## hafnium tin platinum selenide (HfSnPt₂Se₈) [No. 10], +1.2% axial strain in the [100] direction
r²SCAN+rVV10 results
calculated E_g^dir: 0.925 eV

## Li₂CdSnSeSTe₂ [No. 8]
DFT-r2SCAN results
remark: doubtful
hole conductivity effective mass (directional harmonic mean): 0.726 m₀

## Au₈OF₆ [No. 148]
DFT-r2SCAN results
formation energy per atom: -0.40 eV/atom

## Ga₂InNSb₂ [No. 44]
DFT-PBEsol results
Debye temperature from elastic wave velocities: 269.9 K

## HfTi₂S₃Se₂Te [No. 8]
r²SCAN+D3(BJ) results
crystal density: 5.346 g/cm^3
mean nearest-neighbour (NN) spacing: 2.507 angstrom
unit cell dimension a: 13.75 angstrom
lattice constant b: 3.553 angstrom
unit-cell edge length c: 8.739 angstrom
β (conventional cell): 107.4 degrees

## titanium zirconium tin arsenide (TiZrSn₂As₂) [No. 99]
LDA (VWN) results
density of electronic states g(E) within roughly 0.2 eV on either side of the Fermi level: 0.490 states/eV per atom

## Cs2Mg3SiAs4 [C222]
DFT-r2SCAN results
static dielectric constant κ: 11.5

## KCaBr3 [Cmcm]
LDA (VWN) results
calculated E_g^dir: 4.054 eV

## white tin (tin), biaxial ε_∥ = -1.2%, (100) plane
DFT-PBEsol results
λ: 0.725
300 K electron mean free path: 9.666 nm
experiment: unstrained Sn (I41/amd): electron–phonon coupling constant = 0.71 (point-contact (transport-like) lambda, free-electron model, point-contact spectroscopy)

## BaAgAuSe2 [Cmme]
PET-OMAD-S (machine-learned potential) results
isotropic shear modulus μ (Hill approximation): 14.10 GPa
Young's modulus (Voigt–Reuss–Hill average): 38.73 GPa
Poisson's ratio ν_H in the Hill approximation: 0.374
polycrystalline longitudinal elastic wave velocity v_l: 2.929 km/s
polycrystalline transverse sound velocity: 1.315 km/s
Debye temperature from elastic wave velocities: 152.2 K

## AlB₂N₃ [No. 119], biaxial ε_∥ = +0.5%, (001) plane
DFT-r2SCAN results
remark: without LO-TO splitting
highest Γ-point phonon frequency: 1120 cm^-1

## GaP [P63/mmc], at 2 GPa
GFN1-xTB (tight binding) results
atomic volume: 18.4 Å^3/atom
experiment: GaP (F-43m) at ambient pressure: volume = 20.24 Å³/atom (diffraction)